{"formula": "hexagonal Ca2Hg11Pb5", "sg": "P-62m", "xc": "DFT (r2SCAN)", "magnetic moment [μB per atom]": 0.0}
{"formula": "HgBi2", "sg": "P-3m1", "case": "(01-12) surface", "xc": "r2SCAN+rVV10", "remark": "perhaps lowered by a distortion", "surface energy [J/m²]": 0.4}
{"formula": "monoclinic Co2Er3Ge4", "sg": "C2/m", "xc": "DFT (r2SCAN)", "volume [Å³ per atom]": 18}
{"formula": "Y3InTe6", "sg": "Cmc21", "xc": "DFT (r2SCAN)", "formation energy [eV per atom]": -1.3}
{"formula": "monoclinic AlGa2LiMgTe4", "sg": "P21/c", "xc": "r2SCAN+rVV10", "volume [Å³ per atom]": 30}
{"formula": "cubic CuS8Sc6", "sg": "Fm-3m", "xc": "r2SCAN+rVV10", "volume [Å³ per atom]": 18}
{"formula": "rhombohedral I3Li6NbTe4", "sg": "R3", "xc": "DFT (r2SCAN)", "calculated band gap [eV]": 1.9}
{"formula": "tetragonal AlAs4CdGaSi", "sg": "P-421m", "xc": "r2SCANh, of the electrons alone, at long wavelengths", "birefringence": 0.015, "refractive index": 3.146}
{"formula": "trigonal AlSSi8", "sg": "P-3m1", "xc": "HSE06+D3", "formation energy [eV per atom]": -0.2}
{"formula": "SrTiO3", "sg": "R-3c", "xc": "hybrid DFT (HSE06)", "formation energy [eV per atom]": -3.3, "experimental value": "SrTiO3 (Pm-3m): formation enthalpy -3.4666 eV/atom (298 K)"}
{"formula": "cubic Ag4BiLi8Sb3", "sg": "P-43m", "xc": "r2SCAN+rVV10", "shear modulus [GPa]": 23, "Young's modulus [GPa]": 60}
{"formula": "monoclinic CrF3O3RbV", "sg": "P21/m", "xc": "r2SCAN+U", "density [g/cm³]": 3.90, "energy above competing phases [meV/atom]": 7}
{"formula": "tetragonal Hf2N5Ti2Zr", "sg": "I4/mmm", "case": "spin-orbit: if heavy", "xc": "Eliashberg theory (on r2SCAN's linear response, with PBEsol's spin-orbit correction)", "coherence length without defects in r2SCAN, with any correction for spin-orbit coupling [nm]": 25, "spread of the superconducting gap over the Fermi surface in r2SCAN, with any correction for spin-orbit coupling [%]": 70, "product of λ and the phonons' mean square energy in r2SCAN, with any correction for spin-orbit coupling [meV²]": 1079}
{"formula": "PdAuAl2", "sg": "Fm-3m", "xc": "DFT (r2SCAN)", "bulk modulus [GPa]": 160}
{"formula": "beta-B2O3", "sg": "Cmc21", "xc": "r2SCAN, at 300 K with vibrations", "volume at 300 K with vibrations by r2SCAN [Å³ per atom]": 7.56, "experimental value": "B2O3 (P3121): volume 9.05 Å³/atom (diffraction)"}
{"formula": "cubic Os2ScTi(210) slab", "sg": "Fm-3m", "xc": "DFT (PBEsol)", "surface energy [J/m²]": 2.9}
{"formula": "AlO(OH)", "sg": "R3m", "xc": "hybrid DFT (HSE06)", "calculated least direct gap [eV]": 8.00}
{"formula": "trigonal Al2O6Te(11-21) slab", "sg": "P-31m", "xc": "DFT (r2SCAN)", "surface energy [J/m²]": 1.9}
{"formula": "Ba3CeTe7", "sg": "Imm2", "xc": "r2SCAN+rVV10", "magnetic moment [μB per atom]": 0.0}
{"formula": "Al3O3N", "sg": "P63/m", "xc": "hybrid DFT (HSE06)", "calculated least direct gap [eV]": 2.72, "density [g/cm³]": 2.91, "energy above competing phases [meV/atom]": 118, "experimental value": "Al3O3N (cubic, Fd-3m): density 3.78 g/cm³ (calculated from lattice parameter)"}
{"formula": "rhombohedral Ga2S3(01-15) slab", "sg": "R-3m", "xc": "r2SCAN+rVV10", "remark": "perhaps lowered by a distortion", "surface energy [J/m²]": 0.3}
{"formula": "triclinic AgCu2NaO4", "sg": "P-1", "xc": "r2SCAN+U", "calculated band gap [eV]": 0.6}
{"formula": "rhombohedral Be8CoGa", "sg": "R-3m", "xc": "DFT (r2SCAN)", "shear modulus [GPa]": 77, "Young's modulus [GPa]": 192}
{"formula": "Al2CO", "sg": "Pmc21", "xc": "DFT (r2SCAN)", "electronic permittivity by r2SCAN": 4.88}
{"formula": "monoclinic S6YZr3", "sg": "C2/m", "xc": "r2SCAN+rVV10", "density [g/cm³]": 4.24, "energy above competing phases [meV/atom]": 19, "cohesive energy [eV/atom]": 6.08, "states at Fermi level [per eV per atom]": 0.46}
{"formula": "rhombohedral Fe2MgO6Pt(0001) slab", "sg": "R3", "xc": "r2SCAN+U", "remark": "may be polar", "surface energy [J/m²]": 1.3}
{"formula": "cubic AlLa3", "sg": "Pm-3m", "xc": "r2SCAN with the coupling to phonons", "Sommerfeld coefficient γ in r2SCAN [mJ/(mol K²)]": 63.62}
{"formula": "monoclinic Ga2O9Tb4", "sg": "P21/c", "xc": "DFT (r2SCAN)", "lattice thermal conductivity along a at 300 K by the Boltzmann equation in r2SCAN [W/(m K)]": 2.67, "lattice thermal conductivity along b at 300 K by the Boltzmann equation in r2SCAN [W/(m K)]": 2.41, "lattice thermal conductivity along c at 300 K by the Boltzmann equation in r2SCAN [W/(m K)]": 2.08, "free path beyond which half of the heat is carried at 300 K by the Boltzmann equation in r2SCAN [nm]": 52.2, "mean lattice thermal conductivity with one isotope of each element at 300 K by the Boltzmann equation in r2SCAN [W/(m K)]": 2.39, "share of the heat-carrying phonons' scattering that is by four-phonon collisions at 300 K by the Boltzmann equation in r2SCAN [%]": 10.0}
{"formula": "rhombohedral Ga14GeTa2Zn3", "sg": "R-3m", "xc": "r2SCAN, for the best-conducting or the mean polarisation", "energy of the lowest plasmon for the best-conducting or the mean polarisation [eV]": 14.85}
{"formula": "rhombohedral Ba3LaO6Ru", "sg": "R-3c", "xc": "hybrid DFT (HSE06)", "calculated least direct gap [eV]": 2.11}
{"formula": "tetragonal LiO6ReSr2", "sg": "I4/m", "case": "gap: HSE06, wavelength: 267, period: 108, width: 32, height: 161", "xc": "Meep, on r2SCAN with the gap of HSE06", "wire-grid extinction ratio at 267 nm [dB]": 32.1, "wire-grid transmittance at 267 nm [%]": 46}
{"formula": "Sr6La2Al5Ta3O24", "sg": "R-3m", "xc": "DFT (r2SCAN)", "density [g/cm³]": 6.66, "energy above competing phases [meV/atom]": 22, "cohesive energy [eV/atom]": 6.63}